First-principles data

When CuScSn in P63mc is calculated with DFT (PBEsol), the D(E) averaged from about 0.2 eV below to about 0.2 eV above EF is 0.201 states/eV per atom.
We ran DFT (PBEsol) on Pt1 Rh1 Si1 in F-43m and found that its D(E) averaged from about 0.2 eV below to about 0.2 eV above EF is 0.323 states/eV per atom, its ⟨vF⟩ is 9.041 10⁵ m/s, its GH is 85.56 GPa, its VRH Young's modulus is 229.0 GPa, its elastic stiffness coefficient c11 is 436.6 GPa and its elastic stiffness coefficient c12 is 135.7 GPa.
We ran r2SCAN meta-GGA on Cu1 La1 Ni1 Si1 in P6₃mc (same cell size and shape as SrNiCuSi) and found that its D(E) averaged from about 0.2 eV below to about 0.2 eV above EF is 0.702 states/eV per atom.
We ran r2SCAN meta-GGA on SrHg3Ga in I4mm (+0.75% uniaxial strain along [100]) and found that its D(E) averaged from about 0.2 eV below to about 0.2 eV above EF is 0.414 states/eV per atom, its ΔE vs. the undeformed cell is 0.148 meV/atom and its uniaxial normal stress (compression negative) is 0.289 GPa.
When CuAl2-type Zr₂Ni is calculated with DFT-LDA, the D(E) averaged from about 0.2 eV below to about 0.2 eV above EF is 0.985 states/eV per atom.
We ran SCAN+rVV10 on Ni1 Rh2 in Immm and found that its D(E) averaged from about 0.2 eV below to about 0.2 eV above EF is 1.521 states/eV per atom and its ⟨vF⟩ is 2.927 10⁵ m/s.
When Ge2 Hg1 Ni1 Y1 in I-4m2 ((001)-plane biaxial strain: +2.25%, cell clamped out of plane) is calculated with r2SCAN+rVV10, the D(E) averaged from about 0.2 eV below to about 0.2 eV above EF is 0.260 states/eV per atom, the ΔE vs. the undeformed cell is 12.36 meV/atom and the mean in-plane stress (negative in compression) is 4.473 GPa.
We ran DFT-LDA on N1 Pt1 Ta3 in Pm-3m (same cell size and shape as V₃PtN) and found that its D(E) averaged from about 0.2 eV below to about 0.2 eV above EF is 0.592 states/eV per atom.
We ran BEEF-vdW on C2 N2 Nb1 Zr3 in Cmmm (same cell size and shape as HfZr₃C₂N₂) and found that its D(E) averaged from about 0.2 eV below to about 0.2 eV above EF is 0.344 states/eV per atom.
When Ag1 Au5 Si1 in P4/mmm is calculated with PBEsol+D3(BJ) (remark: doubtful), the D(E) averaged from about 0.2 eV below to about 0.2 eV above EF is 0.337 states/eV per atom.
When Bi3 Cu1 Ge2 in Imm2 is calculated with DFT (PBEsol), the D(E) averaged from about 0.2 eV below to about 0.2 eV above EF is 0.221 states/eV per atom, the GH is 14.35 GPa, the VRH Young's modulus is 39.18 GPa, the νH is 0.365, the speed of sound (longitudinal, polycrystalline) is 2.980 km/s and the isotropic aggregate VS is 1.373 km/s.
We ran DFT-LDA on Al1 Ga2 Ir2 Ni1 Ti3 in Amm2 and found that its D(E) averaged from about 0.2 eV below to about 0.2 eV above EF is 0.364 states/eV per atom.
We ran r2SCAN meta-GGA on Al5 Nb1 Ti2 in Pmm2 and found that its D(E) averaged from about 0.2 eV below to about 0.2 eV above EF is 0.437 states/eV per atom.
We ran r2SCAN meta-GGA on Au1 Cu1 Mg2 in P4/mmm and found that its D(E) averaged from about 0.2 eV below to about 0.2 eV above EF is 0.275 states/eV per atom, its ⟨vF⟩ is 11.74 10⁵ m/s, its directionally averaged bare plasma frequency is 8.379 eV, its ab-plane unscreened plasma frequency is 8.415 eV, its Drude plasma frequency for light polarized along c is 8.307 eV and its orientation-averaged ρλ product is 9.004 10⁻¹⁶ Ω m².
We ran HISS on C1 Zn2 in P6₃/mmc and found that its D(E) averaged from about 0.2 eV below to about 0.2 eV above EF is 0.192 states/eV per atom, its elastic stiffness coefficient c11 is 175.0 GPa, its elastic stiffness coefficient c12 is -5.05 GPa, its elastic stiffness coefficient c13 is 1.28 GPa, its elastic stiffness coefficient c33 is 38.45 GPa and its elastic stiffness coefficient c44 is -12.22 GPa.
When Ag1 Ba2 Cu1 Sb2 in P-6m2 (same cell size and shape as Ba₂AgCuAs₂) is calculated with rev-vdW-DF2, the D(E) averaged from about 0.2 eV below to about 0.2 eV above EF is 0.151 states/eV per atom.
We ran PBEsol+SOC on MnAl in P4/mmm (at 10 GPa) and found that its D(E) averaged from about 0.2 eV below to about 0.2 eV above EF is 0.979 states/eV per atom, its highest spin magnetic moment among all atomic sites is 1.755 μ_B and its magnitude of the largest atomic orbital magnetic moment is 0.032 μ_B. In the lab, MnAl (τ, P4/mmm) at ambient pressure shows an ordered moment of 1.94 μB (for Mn).
When Ag2 Sb2 Sn1 in R-3m (same cell size and shape as Au₂SnSb₂) is calculated with DFT (PBEsol), the D(E) averaged from about 0.2 eV below to about 0.2 eV above EF is 0.504 states/eV per atom.
When In2 Li1 Pd1 in Fm-3m is calculated with HSE12s, the D(E) averaged from about 0.2 eV below to about 0.2 eV above EF is 0.216 states/eV per atom and the ⟨vF⟩ is 12.87 10⁵ m/s.
We ran DFT-LDA on Au1 Ba1 Si1 Zn2 in I4mm and found that its D(E) averaged from about 0.2 eV below to about 0.2 eV above EF is 0.354 states/eV per atom.
When Ge1 Os2 Ti1 in Fm-3m is calculated with DFT-LDA, the D(E) averaged from about 0.2 eV below to about 0.2 eV above EF is 0.061 states/eV per atom.
We ran DFT (PBEsol) on Au2 Ca1 Sn2 in I4/mmm and found that its D(E) averaged from about 0.2 eV below to about 0.2 eV above EF is 0.337 states/eV per atom.
When Cu1 Ge1 P2 in I-42d ((001) plane strained biaxially by +2%) is calculated with DFT-LDA, the D(E) averaged from about 0.2 eV below to about 0.2 eV above EF is 0.480 states/eV per atom, the ΔE vs. the undeformed cell is 4.191 meV/atom and the mean in-plane stress (negative in compression) is 2.019 GPa.
We ran HISS on B1 Ga1 in R3m and found that its D(E) averaged from about 0.2 eV below to about 0.2 eV above EF is 0.179 states/eV per atom and its ⟨vF⟩ is 14.34 10⁵ m/s.
We ran DFT-LDA on Ni8Sn in I4/mmm (+3% biaxial strain in the (001) plane) and found that its D(E) averaged from about 0.2 eV below to about 0.2 eV above EF is 1.595 states/eV per atom, its spin polarisation of the electronic states near the Fermi level is -32.87 % and its highest spin magnetic moment among all atomic sites is 0.259 μ_B.
When Au2 Ir2 Ni1 in R-3m is calculated with DFT-LDA, the D(E) averaged from about 0.2 eV below to about 0.2 eV above EF is 1.009 states/eV per atom, the spin polarisation of the electronic states near the Fermi level is -12.12 % and the highest spin magnetic moment among all atomic sites is 0.192 μ_B.
When Co3 Pt1 Si4 in R3 is calculated with TASK, the D(E) averaged from about 0.2 eV below to about 0.2 eV above EF is 0.401 states/eV per atom.
When Cu2 Hg1 Se3 Sn1 Te1 in Cm ((010) plane strained biaxially by -1%) is calculated with r2SCAN meta-GGA, the D(E) averaged from about 0.2 eV below to about 0.2 eV above EF is 0.063 states/eV per atom, the ΔE vs. the undeformed cell is 1.575 meV/atom and the mean in-plane stress (negative in compression) is -0.961 GPa.
When Ir2Ru in Immm is calculated with LAK, the D(E) averaged from about 0.2 eV below to about 0.2 eV above EF is 0.827 states/eV per atom and the ⟨vF⟩ is 6.148 10⁵ m/s.
When Ba2SrCaCd in P4/mmm is calculated with r2SCAN meta-GGA, the D(E) averaged from about 0.2 eV below to about 0.2 eV above EF is 1.493 states/eV per atom, the directionally averaged bare plasma frequency is 2.166 eV, the ab-plane unscreened plasma frequency is 2.118 eV, the Drude plasma frequency for light polarized along c is 2.259 eV, the orientation-averaged ρλ product is 30.23 10⁻¹⁶ Ω m² and the ρλ perpendicular to the c-axis is 33.44 10⁻¹⁶ Ω m².
We ran r2SCAN meta-GGA on Ni2 Rh1 Ta1 in P4/mmm and found that its D(E) averaged from about 0.2 eV below to about 0.2 eV above EF is 0.261 states/eV per atom, its ⟨vF⟩ is 3.020 10⁵ m/s, its directionally averaged bare plasma frequency is 2.862 eV, its ab-plane unscreened plasma frequency is 2.851 eV, its Drude plasma frequency for light polarized along c is 2.885 eV and its orientation-averaged ρλ product is 36.75 10⁻¹⁶ Ω m².
When Fe1 O3 Sc1 in R-3c is calculated with DFT (PBEsol), the D(E) averaged from about 0.2 eV below to about 0.2 eV above EF is 0.527 states/eV per atom, the spin polarisation of the electronic states near the Fermi level is -99.10 % and the highest spin magnetic moment among all atomic sites is 0.841 μ_B. In experiments on Fe1 O3 Sc1 (R3c), the ordered moment is 3.71 μB (for Fe, 5 K, neutron powder diffraction).